Calculated properties

- ordered Zr0.5Ti0.5N (P4/mmm), -1.5% uniaxial strain along [001]: WC electronic DOS in a window of about ±0.2 eV centered on the Fermi energy 0.394 states/eV per atom, mean Fermi velocity ⟨v_F⟩ 7.690 10⁵ m/s
- RuCuAl (Fmmm), +2.4% uniaxial strain along [001]: DFT (PBEsol) electronic DOS in a window of about ±0.2 eV centered on the Fermi energy 0.655 states/eV per atom, strain energy 3.423 meV per atom, uniaxial stress σ (positive in tension) 3.215 GPa
- PdNi3Si4 (Pm): r2SCAN meta-GGA electronic DOS in a window of about ±0.2 eV centered on the Fermi energy 0.253 states/eV per atom
- NaCl-type WN: DFT (PBE) electronic DOS in a window of about ±0.2 eV centered on the Fermi energy 0.664 states/eV per atom, mean Fermi velocity ⟨v_F⟩ 8.079 10⁵ m/s, E − E(I4/mmm) 409.4 meV per atom
- RuRe4 (I4/mmm), at 3 GPa: LDA (VWN) electronic DOS in a window of about ±0.2 eV centered on the Fermi energy 0.970 states/eV per atom
- FeCu (I41/amd): DFT (PBE) electronic DOS in a window of about ±0.2 eV centered on the Fermi energy 0.842 states/eV per atom, mean Fermi velocity ⟨v_F⟩ 3.241 10⁵ m/s, spin polarisation in the vicinity of the Fermi level -53.69 %, maximum atom-resolved spin moment 2.411 μB, ħω_p (directional average) 5.666 eV, ħω_p,ab 5.458 eV [experiment: Fe0.5Cu0.5 (alloy, Fm-3m): ordered moment 2.35 μB (for Fe, low-temperature saturation magnetization)]
- Ba3C (P63/mcm): r2SCAN meta-GGA electronic DOS in a window of about ±0.2 eV centered on the Fermi energy 0.817 states/eV per atom
- ordered Zr0.5Ti0.5Si0.5Ge0.5 (Pmmm): DFT (PBEsol) electronic DOS in a window of about ±0.2 eV centered on the Fermi energy 0.525 states/eV per atom, mean Fermi velocity ⟨v_F⟩ 4.029 10⁵ m/s
- CoCu2 (P-3m1): r2SCAN meta-GGA electronic DOS in a window of about ±0.2 eV centered on the Fermi energy 0.546 states/eV per atom, mean Fermi velocity ⟨v_F⟩ 5.281 10⁵ m/s, spin polarisation in the vicinity of the Fermi level -50.49 %, maximum atom-resolved spin moment 1.849 μB
- ordered Al0.75In0.25 (Pm-3m), +1.5% biaxial strain in the (111) plane, other dimensions held: DFT (PBE) electronic DOS in a window of about ±0.2 eV centered on the Fermi energy 0.480 states/eV per atom, mean Fermi velocity ⟨v_F⟩ 11.84 10⁵ m/s, mean in-plane stress σ_∥ (positive = tensile) 1.786 GPa
- AgHgI2, two-dimensional (2D) nanosheet: PBE+D3(BJ) electronic DOS in a window of about ±0.2 eV centered on the Fermi energy 0.332 states/eV per atom
- MoCrB8 (C2/m), +1.6% uniaxial strain along [010]: AM05 electronic DOS in a window of about ±0.2 eV centered on the Fermi energy 0.111 states/eV per atom